[MACE-MPA-0 (machine-learned potential)] Al2PSb [R3m], at 1 GPa: volume = 24 Å3/atom
[PET-OMAD-S (machine-learned potential)] R8 germanium: volume = 20 Å3/atom [observed: Ge (Fd-3m): volume 22.64 Å³/atom (298 K, diffraction)]